{"formula": "titanium dioxide-II", "sg": "Pbcn, no. 60", "xc": "PBEsol", "volume [Å³/atom]": 10, "experiment": "TiO2 (P42/mnm): volume 10.40 Å³/atom (diffraction)"}
{"formula": "tetragonal Al3PAs2", "sg": "I-4m2, no. 119", "case": "-0.75% uniaxial strain parallel to [100]", "xc": "GFN1-xTB (tight binding)", "volume [Å³/atom]": 21}
{"formula": "sinoite (disilicon dinitride oxide)", "xc": "LDA", "volume [Å³/atom]": 12, "experiment": "volume 11.82 Å³/atom (diffraction)"}
{"formula": "hexagonal AlB2N2P", "sg": "P-6m2, no. 187", "case": "at a pressure of 2 GPa", "xc": "LDA", "volume [Å³/atom]": 12}